Calculated properties

## Tl2ZnSiTe4 (space group I-42m)
DFT (PBEsol) results
V/N: 29.1 Å³/atom

## HfVO4 (space group I41md)
r2SCAN meta-GGA results
V/N: 11.2 Å³/atom

## γ-InSe, biaxially strained by -2% in the (0001) plane
r²SCAN+D4 results
V/N: 29.1 Å³/atom

## ZrTi3S8 (space group R-3m), at 3 GPa
HISS results
V/N: 19.6 Å³/atom

## hexagonal NaAgTe (space group #194)
DFT (PBEsol) results
V/N: 25.6 Å³/atom

## tetragonal B2NP (space group #122), pressurized to 1.5 GPa
DFT (PBEsol) results
V/N: 8.4 Å³/atom

## trigonal PtSeTe (space group #164), uniaxial strain ε = -1.5% along [1-100]
r²SCAN+D3(BJ) results
V/N: 22.4 Å³/atom

## HfSH2 (space group R3m)
DFT-LDA results
V/N: 10.4 Å³/atom

## monoclinic Y2C3N6 (space group #12), biaxially strained by -3% in the (001) plane
DFT (PBEsol) results
V/N: 11.9 Å³/atom

## Ba2OS (space group R-3m)
DFT (PBEsol) results
V/N: 25.9 Å³/atom

## rhombohedral YCoF6 (space group #148)
DFT (PBEsol) results
remark: doubtful: two programs disagree under PBEsol
V/N: 16.3 Å³/atom

## tetragonal Ru2Al3 (space group #139), biaxially strained by -3% in the (110) plane
AM05 results
V/N: 12.9 Å³/atom

## trigonal RbLi2ScSb2 (space group #164)
HSE06 hybrid DFT results
V/N: 27.0 Å³/atom

## CdZnSeTe (space group Pmm2)
Stillinger-Weber (force field) results
V/N: 28.0 Å³/atom

## trigonal Na3AgLi2Sb2 (space group #156)
r²SCAN+D3(BJ) results
V/N: 23.0 Å³/atom

## D022 VNi3
MEAM (force field) results
V/N: 12.0 Å³/atom
measured: volume 11.14 Å³/atom (diffraction)

## BaO (space group P63/mmc)
r2SCAN meta-GGA results
V/N: 24.9 Å³/atom

## tetragonal In4PAs2Sb (space group #111)
GFN1-xTB (tight binding) results
V/N: 29.1 Å³/atom

## rhombohedral Ge3Sn (space group #160)
DFT (PBEsol) results
V/N: 25.7 Å³/atom

## 3R-WS2 (space group #160), pressurized to 1 GPa
PET-OMat-S+D3(BJ) (machine-learned potential) results
V/N: 17.3 Å³/atom
measured: WS2 (R3m) at ambient pressure: volume 17.74 Å³/atom (diffraction)

## tetragonal SrCa2Ga (space group #123)
r²SCAN+rVV10 results
V/N: 35.5 Å³/atom

## orthorhombic BaSi2, uniaxial strain ε = +0.5% along [001]
PET-OMat-S (machine-learned potential) results
V/N: 29.8 Å³/atom
measured: unstrained BaSi2 (Pnma): volume 29.03 Å³/atom (diffraction)

## Cs2NaCdF6 (space group Fm-3m), +1.2% biaxial strain in the (001) plane
r2SCAN meta-GGA results
V/N: 18.0 Å³/atom

## fluorite-type AuAl2, biaxially strained by +1.2% in the (001) plane
DFT (PBEsol) results
V/N: 18.2 Å³/atom
measured: unstrained AuAl2 (Fm-3m): volume 18.00 Å³/atom (diffraction)